DFT-HSE06 predicts that the (0001) surface of magnesium yttrium arsenide Mg2YAs2 (#164) (slab thickness = 13.7 Å) has a calculated VBM–CBM gap of 0.00 eV.

HSE06+D3 predicts that Pd substituting for Mo in ZrMo2O8 (P-3m1) (16.7% Pd) has an a-axis length of 5.822 Å, a lattice parameter c of 6.233 Å, an average distance from the dopant site to its 4 nearest neighbors of 1.778 Å and a ΔV/V (per-atom volumes) of 1.033 %.

DFT-HSE06 predicts that a neutral Bi vacancy (site 2 of 2) in CsRbMg2Bi2 (P4mm) (48-atom cell, from the pure elements) (remark: doubtful: it includes the strain energy of another functional's geometry) has a formation enthalpy of 3.15 eV.

DFT-r2SCAN gives P_O (next to 2 Ir) in yttrium iridium oxide Y2Ir2O7 (#227) (on 1 of 28 sublattice sites) an a-axis length of 10.25 Å, an average distance from the dopant site to its 2 nearest neighbors of 2.102 Å and a ΔV/V (per-atom volumes) of 2.672 %.

HISS+SOC predicts that a 2D sheet of HfTiSSe3 (#6) (1L) (remark: doubtful: this k-mesh is coarse for a metal) has an ionisation energy of 6.05 eV.

DFT-PBEsol gives HgAuCu4Sb2S8 (#38) a D(E) averaged from about 0.4 eV below to about 0.4 eV above EF of 0.349 states/eV per atom and a ΔE_mix vs. I-42m AuCu2SbS4 and I-42m HgCu2SbS4 of 2.490 meV/atom.

DFT (LDA) gives Au substituting for Ag in Ba2RhAgN (P4/mmm) (1 in 6) a D(E) averaged from about 0.4 eV below to about 0.4 eV above EF of 0.409 states/eV per atom.

DFT-r2SCAN gives neutral Ge_Si in ordered Ge0.8Si0.2 (#141) (cell size N_atoms = 50) a calculated largest gap near EF of 0.641 eV and a calculated E_gap (HOMO-LUMO) of 0.641 eV. Experiment gives undoped Ge0.8Si0.2 (diamond, random alloy, Fd-3m) a band gap of 0.85 eV (300 K).

TM predicts that intermetallic Ta2Co5NiAl4 (#139) (remark: doubtful: it includes the strain energy of another functional's geometry) has a ΔE_mix vs. P4/mmm TaCo3Al2 and P4/mmm TaNi3Al2 of 2.267 meV/atom.

DFT-r2SCAN gives the gallium arsenide GaAs (#36) an atomic volume of 22.7 Å^3/atom. As measured, GaAs (F-43m) has a volume of 22.59 Å³/atom (diffraction).

DFT-PBEsol predicts that the rubidium silver arsenide Rb3Ag3As2 (#166) has a VRH shear modulus G of 10.08 GPa, a modulus of elasticity (Hill average) of 26.52 GPa, an elastic modulus C11 of 39.45 GPa, an elastic modulus C12 of 12.43 GPa, an elastic modulus C13 of 17.10 GPa and an elastic modulus C33 of 45.29 GPa.

PBEsol+DMFT predicts that MoW2VSe5Te3 (#6) has a maximum long-time d-shell magnetic moment in the paramagnetic phase of 0.416 Bohr magnetons, a largest instantaneous d-shell magnetic moment of 1.888 Bohr magnetons and a quasiparticle mass enhancement of 1.240.